Simulation summary

DFT (r2SCAN) predicts that epsilon-Ti2N [P42/mnm] has a formation energy per atom of -1.5 eV/atom. In the lab, it shows a formation enthalpy of -397.4 kJ/mol (handbook value quoted as experimental).

DFT-PBEsol gives the (100) surface of PdCu5 [Cmmm] (5.5 Å film) a specific surface energy of 1.9 J m-2.

hybrid DFT (HSE06) gives a (100)-oriented surface of NiSeO$_{3}$ (nickel selenite) [Pnma] (11.7 Å film) (remark: not the ground state) a calculated E$_{gap}$ of 3.5 eV.

DFT-PBEsol gives Sn substituting for Ga in NbRhCoGa [I-4m2] (12.5% Sn) a density of states N(E) averaged over approximately E$_{F}$ ± 0.4 eV of 0.617 states/eV per atom.

optB86b-vdW gives neutral vanadium on the Ni site (site 1 of 3) in VNi$_{7}$ [P-6m2] (24-atom cell) a density of states N(E) averaged over approximately E$_{F}$ ± 0.4 eV of 1.272 states/eV per atom.

DFT-PBEsol gives Si incorporated on the Sn sublattice (site 5 of 5) in Sn$_{5}$Ge$_{8}$C [Cm] (1 in 15) a substitution energy E$_{sub}$ of -0.2 eV.

DFT-PBEsol predicts that WRuGe2 [Fm-3m] has a mean atomic volume of 14 Å3/atom.

DFT (r2SCAN) gives Mg$_{2}$BiN [R-3m] a lattice parameter a of 3.305 Å, a c lattice constant of 22.22 Å, a density of 6.438 g cm⁻³, an average distance from each atom to its closest neighbor of 2.441 Å and a minimum atomic pair distance r$_{min}$ of 2.153 Å.

DFT (r2SCAN) predicts that a neutral vacancy on the Mo sublattice (next to 5 Ge and 5 Si) in Mo$_{3}$Ge$_{4}$Si$_{2}$ [C2/m] (27-atom cell) has a density of states N(E) averaged over approximately E$_{F}$ ± 0.4 eV of 0.173 states/eV per atom.

r2SCAN+SOC gives the (001) surface of InGa2AlS6 [C2/c] (6.2 Å film) a calculated E$_{gap}$ of 2.4 eV.

PET-MAD-S 1.6 (machine-learned potential) gives a (010)-oriented surface of Mg$_{2}$ZnTe$_{3}$ [Cc] (20.1 Å film) a specific surface energy of 0.4 J m-2.

r2SCAN-L gives Sc$_{2}$MnS$_{4}$ [I4$_{1}$/amd] (remark: not the ground state) a maximum spin magnetic moment on a single atom of 4.256 μB. In the lab, Sc2MnS4 (cubic spinel, Fd-3m) shows an ordered moment of 5.27 μB (single crystal, for Mn, 1.38 K, single-crystal neutron diffraction refinement).

DFT-PBEsol gives IrO3 [R-3c] a formation energy per atom of -0.6 eV/atom.

MS-B86bl gives a sheet of PtNb2S6 a density of states N(E) averaged over approximately E$_{F}$ ± 0.4 eV of 0.142 states/eV per atom.

DFT (r2SCAN) predicts that the (11-20) surface of layered LiRhO2 [R-3m] (4.6 Å film) has an electron affinity of 4.4 eV.

PBEsol+DMFT gives Hf substituting for Co in Co [Fm-3m] (3.7% Hf) a maximum long-time d-shell magnetic moment in the paramagnetic phase of 0.848 μB and a highest instantaneous on-site magnetic moment of the d electrons of 1.655 μB.

DD-r2SCANH predicts that Cd incorporated on the La sublattice (site 2 of 2) in alpha-La$_{2}$W$_{2}$O$_{9}$ (1 in 4) (remark: doubtful) has a calculated width of the largest electronic gap close to E$_{F}$ of 2.931 eV.

rMS-RPBEl predicts that In substituting for Zn in ZnAl3 [C2/m] (1 in 9) has a density of states N(E) averaged over approximately E$_{F}$ ± 0.4 eV of 0.363 states/eV per atom.

PET-OMAD-S (machine-learned potential) gives a neutral vacancy on the Cu sublattice in YCuSi [P6$_{3}$/mmc] (24-atom cell, from the pure elements) a ΔE$_{f}$ of 1.2 eV.

hybrid DFT (HSE06) gives La$_{5}$Sn$_{2}$Ge [Pbam] a density of states N(E) averaged over approximately E$_{F}$ ± 0.4 eV of 0.752 states/eV per atom.

DFT-PBEsol predicts that neutral H in an interstitial position in Sc$_{2}$Pd$_{2}$Ge$_{3}$ [P2$_{1}$/m] (28-atom cell, from the pure elements) has a ΔE$_{f}$ of 0.2 eV.

rVV10 gives a neutral vacancy on the Te sublattice (site 2 of 4) in MoVTe$_{4}$ [P-3m1] (36-atom cell) a net magnetic moment of the simulation cell (spin only) of 7.916 μB and a maximum spin magnetic moment on a single atom of 1.756 μB.

DFT (r2SCAN) gives AgBr$_{3}$ [R-3m] a formation energy per atom of -0.4 eV/atom.

DFT (LDA) predicts that a neutral vacancy on the S sublattice (site 3 of 5) in a sheet of Sn$_{2}$PtS$_{5}$Se (27-atom cell, from the pure elements) (remark: doubtful: it includes the strain energy of another functional's geometry) has a ΔE$_{f}$ of 2.2 eV.

DFT-PBEsol predicts that Bi incorporated on the Ge sublattice in ZnGeAs$_{2}$ (zinc germanium arsenide) [P-4m2] (1 in 8) has a density of states N(E) averaged over approximately E$_{F}$ ± 0.4 eV of 0.136 states/eV per atom.

DFT (r2SCAN) gives a neutral C interstitial in Nb4Rh [R-3m] (35-atom cell, Nb-rich) a ΔE$_{f}$ of 0.0 eV.

DFT (r2SCAN) predicts that a (101)-oriented surface of Tl$_{2}$MnCl$_{2}$Br$_{4}$ [I4/mmm] (5.7 Å film) has an ionization potential of 6.8 eV.

DFT (r2SCAN) gives Zn3STe2 [Cc] a calculated E$_{gap}$ of 1.8 eV.

PET-OMat-S (machine-learned potential) gives Ag8Sn [I4/mmm] a softest optical mode frequency at q = 0 (negative if unstable) of 71.23 cm-1.

DFT (LDA) gives neutral H in an interstitial position in TiTaAl$_{4}$ [Cmcm] (36-atom cell) a density of states N(E) averaged over approximately E$_{F}$ ± 0.4 eV of 0.458 states/eV per atom.

DFT-PBEsol gives a (001)-oriented surface of NpSe (neptunium monoselenide) [Fm-3m] (11.4 Å film) a density of states N(E) averaged over approximately E$_{F}$ ± 0.2 eV of 3.817 states/eV per atom, a spin polarization ratio near the Fermi energy of 88.13 % and a maximum spin magnetic moment on a single atom of 3.710 μB.

MS1 gives a (10-10)-oriented surface of SrPd$_{2}$In [P6$_{3}$/mmc] (4.0 Å film) (remark: doubtful) a density of states N(E) averaged over approximately E$_{F}$ ± 0.2 eV of 0.520 states/eV per atom.